Computed values

Compound & Symmetry & Case & Functional & Remark & Result & observed \\
\hline
Br3 Cs2 F2 I1 Ru1 & Fmm2 & - & DFT-PBEsol & - & atomic volume 33.0 Å³ per atom & - \\
N1 Ni1 O1 Sc1 & Pmmm & neutral hydrogen interstitial, supercell size: 32 atoms, reference: pure elements & DFT (LDA) & doubtful: it includes the strain energy of another functional's geometry & energy of formation 0.21 eV & - \\
(101̄0)-oriented aluminum(III) oxide surface & P6₃/mmc & film thickness 5.2 Å & DFT-PBEsol & - & calculated band gap 3.04 eV & bulk Al2O3 (R-3c): band gap = 8.8 eV \\
Ag6 Cs1 Rb1 S1 Te3 & Cm & - & DFT-r2SCAN & - & bulk modulus B0 13 GPa & - \\